Calculated properties

HSE run on orthorhombic barium dibromide, r2SCAN+rVV10 optimized structure finished: calculated energy band gap = 5.3 eV
HSE run on CsBa2SnS4Cl in P21/c, on the r2SCAN+rVV10 structure finished: calculated energy band gap = 3.8 eV [expt.: CsBa2SnS4Cl (α, monoclinic): band gap = 2.6 eV]
CAM-B3LYP run on Sb5O7I in P2_1/c, #14, r2SCAN+rVV10 optimized structure finished: calculated energy band gap = 6.4 eV [expt.: optical gap = 3.3 eV (2MC, single crystal, 298 K, optical absorption edge)]
B3LYP run on Ca12Al14O33 (dodecacalcium hepta-aluminate) in I-4, #82 finished: calculated energy band gap = 3.5 eV [expt.: Ca12Al14O33 (I-43d): optical gap = 5.0 eV (approximate value, undoped insulating)]
QSGW run on HgIn2S4 in Fd-3m, on the r2SCAN structure finished: calculated energy band gap = 1.8 eV [expt.: band gap = 2.0 eV (spinel, 300 K, direct, optical)]
HSE06, corrected for spin-orbit coupling run on Th2S3 (dithorium trisulfide) in Pnma, #62 finished: calculated energy band gap = 0.0 eV
evGW0 run on SnP2S6 in R3, #146, r2SCAN+rVV10 optimized structure finished: calculated energy band gap = 2.6 eV [expt.: band gap = 2.3 eV (layered rhombohedral R3, single crystal, UV-Vis-NIR transmission)]
CAM-B3LYP run on ThOSe (thorium oxide selenide) in P4/nmm, #129, geometry: r2SCAN finished: calculated energy band gap = 4.4 eV [expt.: band gap = 1.65 eV (single crystal, single-crystal optical absorption)]
LDA run on rock-salt burnt lime in Fm-3m, #225 finished: calculated energy band gap = 3.5 eV [expt.: band gap = 6.9 eV (direct, optical)]
HSE run on Rb4Ge(P2S6)2 in C2/c finished: calculated energy band gap = 3.4 eV [expt.: Rb4Ge(P2S6)2 (monoclinic): band gap = 3.0 eV]
PBEsol+DMFT at 600 K with a fixed double counting, paramagnetic run on cooperite (platinous sulfide), geometry: r2SCAN finished: calculated energy band gap = 0.7 eV [expt.: band gap = 0.64 eV (tetragonal, B17, polycrystal, thermal gap, p-type)]
B3LYP run on YAB (YAl3(BO3)4) in R32 finished: calculated energy band gap = 7.6 eV [expt.: optical gap = 7.29 eV (vacuum-ultraviolet transmission cutoff)]